FeCoNi (Imm2), on the lattice of FeCoPt by WC → net spin moment 1.70 Bohr magnetons per atom [measured: unstrained Fe0.3333Co0.3333Ni0.3333 (alloy, Fm-3m): saturation moment per atom 1.7 μB (5 K, SQUID magnetometry)]
GeSb2Te4, two-dimensional crystal by rev-vdW-DF2 → in-plane ⟨Y2D⟩ 82.07 N/m
CdF2, two-dimensional crystal by PBEsol → valence band maximum below the vacuum level 8.69 eV
C3Si (No. 156), under +2.4% shear between [0001] and [1-100] by PBE → computed energy band gap 1.15 eV
MgSiO3 (Cm), at 5 GPa by r²SCAN (remark: doubtful) → directionally averaged hole effective mass (harmonic mean) 1.678 m_e
L10 MnPd, under +3% shear between [100] and [001] by PBE → density of states within about 0.4 eV of the Fermi energy 0.464 states/eV per atom, largest local magnetic moment (spin contribution) 3.817 Bohr magnetons, energy relative to the unstrained structure 3.750 meV per atom, shear component of the stress tensor 2.720 GPa [measured: unstrained MnPd (CuAuI type, P4/mmm): ordered moment 4.4 μB (for Mn, 298 K, neutron diffraction)]
LiAlC2O6 (R-3) by MACE-MPA-0 (machine-learned potential) → lowest zone-centre optic mode frequency (negative when imaginary) 208.8 cm-1
Y3TlZnP4 (No. 215), under biaxial strain of -1.6% in the (001) plane by PBE (remark: without LO-TO splitting) → highest Γ-point phonon frequency 303 cm-1
KMgSb (No. 129), under biaxial strain of -3% in the (001) plane by LDA (remark: doubtful) → directionally averaged hole effective mass (harmonic mean) 0.465 m_e
ordered Sn0.5Si0.5Se2 (No. 5) by PBEsol → shortest bond length from Si to its first coordination sphere 2.266 Å, longest Si–neighbour distance in the first coordination sphere 2.301 Å
NbTiAl10 (R-3) by PBEsol → formation energy per atom -0.23 eV atom⁻¹
ordered NbAs0.5P0.5 (No. 7) by PET-MAD-S 1.6 (machine-learned potential) → volume per atom 16.8 Å³ per atom